Simulation summary

DFT (PBEsol) run on Hf3TaO (space group R-3m) finished: theoretical VBM–CBM gap = 0.00 eV
rVV10 run on monoclinic W4SnS10 (space group Cm, monoclinic), two-dimensional structure, 1 layer thick finished: theoretical VBM–CBM gap = 0.00 eV
DFT (PBEsol) run on tetragonal BaTiNiAs2 (space group I-4m2, tetragonal), (100) facet, 10.0 Å thick film finished: theoretical VBM–CBM gap = 0.00 eV
HSE06 hybrid DFT run on orthorhombic IrAl3 (space group Cmcm, orthorhombic), (010) facet, 9.5 Å thick film finished: theoretical VBM–CBM gap = 0.00 eV
HSE06 hybrid DFT run on Zr4PdAg (space group P4/mmm), (101) surface, 12.6 Å film finished: theoretical VBM–CBM gap = 0.00 eV
HISS run on tetragonal Mg4Au5Al (space group P4/mmm, tetragonal) finished: theoretical VBM–CBM gap = 0.00 eV
HSE06 hybrid DFT run on cubic ordered Mg0.25Cd0.75Te (space group P-43m, cubic) finished: theoretical VBM–CBM gap = 1.94 eV
DFT-LDA run on scheelite-type SrZnF4 finished: theoretical VBM–CBM gap = 4.86 eV
MS1 run on trigonal TiSe2 (space group P-3c1, trigonal) (remark: doubtful: the result may owe much to the strain of another method's geometry) finished: theoretical VBM–CBM gap = 0.00 eV; vs observed: TiSe2 (P-3c1): band gap = 0.15 eV (film, 1 layer, 10 K, ARPES)
HSEsol run on trigonal RbLiPbCl6 (space group P312, trigonal), (11-20) facet, 9.9 Å thick film finished: theoretical VBM–CBM gap = 1.53 eV
HSE06 hybrid DFT run on monoclinic Pd5Al2 (space group C2/c, monoclinic), (001) facet, 3.6 Å thick film finished: theoretical VBM–CBM gap = 0.00 eV
SOGGA run on BaIr2Sn2, slab model of the (010) surface, thickness ≈ 12 Å, indices referred to the ordered cell, Ge substituted for the outermost Sn finished: theoretical VBM–CBM gap = 0.00 eV
B1WC run on La3MnGaS7 (space group P63) (remark: not the ground state) finished: theoretical VBM–CBM gap = 2.50 eV
HSE06 hybrid DFT run on tetragonal PtAuAgZn (space group P4mm, tetragonal), (110) facet, 4.1 Å thick film finished: theoretical VBM–CBM gap = 0.00 eV
PBEsol+DMFT run on orthorhombic TaFeIr6 (space group Pmma, orthorhombic) (remark: not the ground state) finished: theoretical VBM–CBM gap = 0.00 eV
rev-vdW-DF2 run on monoclinic La8P4SeS2 (space group C2/m, monoclinic) finished: theoretical VBM–CBM gap = 0.00 eV
DFT (PBEsol) run on tetragonal Ta2AuAl (space group I4/mmm, tetragonal) finished: theoretical VBM–CBM gap = 0.00 eV
TM run on orthorhombic Hf2NbAl (space group Cmcm, orthorhombic), (010) facet, 9.9 Å thick film finished: theoretical VBM–CBM gap = 0.00 eV
PBEsol+DMFT run on CaCo2Si2, (100) film, about 10 Å thick, with Ni for the outermost Co finished: theoretical VBM–CBM gap = 0.00 eV
DFT-LDA run on hexagonal Zr3PtNi2Zn3 (space group P-62m, hexagonal) finished: theoretical VBM–CBM gap = 0.00 eV
HSE06 hybrid DFT run on tetragonal Hf2NbGa (space group P4/mmm, tetragonal) finished: theoretical VBM–CBM gap = 0.00 eV
r2SCAN meta-GGA run on monoclinic PtCo2Cu2Al5 (space group C2/m, monoclinic) finished: theoretical VBM–CBM gap = 0.00 eV
HSE06 hybrid DFT run on Zr4GeC2As (space group P-6m2), (11-20) surface, 5.0 Å film finished: theoretical VBM–CBM gap = 0.00 eV
DFT (PBEsol) run on tetragonal MnFe2Pt2Ni (space group P4/mmm, tetragonal), (110) facet, 7.6 Å thick film (remark: not the ground state) finished: theoretical VBM–CBM gap = 0.00 eV
HSEsol run on monoclinic Ir3Se2Te4 (space group C2/m, monoclinic) finished: theoretical VBM–CBM gap = 0.00 eV
r2SCAN meta-GGA run on monoclinic MoTa2AlC3 (space group Cm, monoclinic) finished: theoretical VBM–CBM gap = 0.00 eV
HSE06 hybrid DFT run on tetragonal Ag5Al4 (space group I4/mmm, tetragonal) finished: theoretical VBM–CBM gap = 0.00 eV
r2SCAN+rVV10 run on orthorhombic CSi3 (space group Cmme, orthorhombic) finished: theoretical VBM–CBM gap = 0.00 eV
r2SCAN meta-GGA run on Zr4NiGe (space group I422), (100) surface, 6.5 Å film finished: theoretical VBM–CBM gap = 0.00 eV
r2SCAN meta-GGA run on tetragonal TiMo2 (space group I4/mmm, tetragonal), (110) facet, 8.8 Å thick film finished: theoretical VBM–CBM gap = 0.00 eV
optB88-vdW run on hexagonal CaMg6Y2 (space group P6/mmm, hexagonal), (10-10) facet, 15.6 Å thick film finished: theoretical VBM–CBM gap = 0.00 eV
DFT (PBEsol) run on cubic GaB3N4 (space group P-43m, cubic) finished: theoretical VBM–CBM gap = 3.60 eV